First-principles data

| compound | symmetry | system | functional | remark | result | measured |
|---|---|---|---|---|---|---|
| Au₂ZnGe | Fm3̄m | - | MACE-MPA-0 (machine-learned potential) | - | modulus of rigidity (Hill average) 0.97 GPa; Young's modulus (Voigt–Reuss–Hill average) 2.91 GPa; c11 96.52 GPa; c12 95.21 GPa; c44 1.27 GPa; ν_VRH 0.495 | - |
| AgSc₂In | Pmmm | - | HSE06 | - | volume per atom 21.4 Å³ per atom | - |
| Ca₂MnI₆ | P3̄1m | - | HISS | - | magnetic moment 0.56 μB per atom | - |
| HfVSe₂Te₂ | P3̄m1 | - | rVV10 | - | formation energy from the elements -0.62 eV/atom | - |
| InScAl₃N₅ | R3m | - | PBEsol | - | directional harmonic mean hole mass ⟨1/mh*⟩⁻¹ 0.762 m_0; modulus of rigidity (Hill average) 65.30 GPa; Young's modulus (Voigt–Reuss–Hill average) 173.7 GPa; c11 291.4 GPa; c12 113.1 GPa | - |
| Pd₂Ga₃ | P3̄m1 | - | HSE03 | without LO-TO splitting | top zone-centre optical mode 213 cm⁻¹ | - |
| AgBi₂PO₆ | P2/m | - | r²SCAN | - | volume per atom 14.2 Å³ per atom | - |
| Ag₅Sn₂ | P4/mmm | - | OFR2 | - | average DOS within approximately ±0.2 eV of the Fermi level 0.328 states/eV per atom | - |
| LaCuAs₂ | R3̄m | - | PBEsol | - | average DOS within approximately ±0.2 eV of the Fermi level 0.502 states/eV per atom; c11 116.9 GPa; c12 102.4 GPa; c13 43.96 GPa; c33 159.8 GPa; c44 -2.02 GPa | - |
| LiAl₂ | Fm3̄m | - | vdW-DF | - | theoretical VBM–CBM gap 0.00 eV | - |
| 2H-tungsten(IV) telluride | P6₃/mmc | uniaxial [0001] strain of -1.6% | LDA | - | volume per atom 23.9 Å³ per atom | - |
| ZrAuGa₂ | P4/mmm | - | LDA | doubtful: the k-mesh, or the interpolation on it, may be too coarse | average DOS within approximately ±0.2 eV of the Fermi level 0.348 states/eV per atom | - |
| Al2GeS | I-42d | - | HSE06 | - | theoretical direct band gap 2.129 eV | - |
| GaAlIn2PAs3 | Pmm2 | - | PBEsol | - | formation energy from the elements -0.28 eV/atom | - |
| MgK2ZnF6 | Fm-3m | - | PBEsol | without LO-TO splitting | top zone-centre optical mode 513 cm⁻¹ | - |
| Mg₄LaCd | P4/mmm | - | WC | - | volume per atom 24.1 Å³ per atom | - |
| HfPtNiGa | F4̄3m | - | r²SCAN | - | volume per atom 15.2 Å³ per atom | - |
| HfZrAsN | R3m | - | PET-OMAD-S (machine-learned potential) | - | highest phonon frequency at q = 0 for the cell used in the calculation 478.7 cm⁻¹ | - |
| chalcopyrite Ga₀.₅Al₀.₅P | - | - | PBEsol+D3(BJ) | - | formation energy from the elements -0.43 eV/atom | - |
| MnCo₂Ge | Fm3̄m | biaxial ε∥ = -3%, (001) plane | PBEsol+DMFT | - | theoretical VBM–CBM gap 0.00 eV | unstrained MnCo2Ge (L21 Heusler, Fm-3m): band gap = 0 eV (metallic, no gap) |
| AgCuIn | I4mm | - | PET-MAD-S 1.6 (machine-learned potential) | - | modulus of rigidity (Hill average) 23.44 GPa; Young's modulus (Voigt–Reuss–Hill average) 64.71 GPa; c11 95.09 GPa; c12 86.12 GPa; c13 84.80 GPa; c33 112.5 GPa | - |
| ordered Mg₀.₅Zn₀.₅O | P3m1 | SL with (m, n) = (1, 1) | r²SCAN | - | mass density 4.271 g/cm3; average nearest-neighbor distance 1.972 angstrom; lattice parameter a 3.261 angstrom; unit-cell edge length c 5.137 angstrom; mean separation ⟨d⟩ between zinc and its 4 closest neighbors 1.983 angstrom; mean separation ⟨d⟩ between magnesium and its 4 closest neighbors 1.967 angstrom | - |
| MgTaIr₂ | Fm3̄m | - | PBEsol | doubtful: the cell is unstable against strain in DFT | c11 112.6 GPa; c12 297.6 GPa; c44 117.9 GPa | - |
| Pt₂Cu₂InSn | I4mm | - | PBEsol | - | c33 178.8 GPa; c44 64.23 GPa; ν_VRH 0.364; speed of sound (longitudinal, polycrystalline) 4.083 km s⁻¹; S-wave velocity of the polycrystalline material 1.889 km s⁻¹; ΘD (elastic) 249.0 K | - |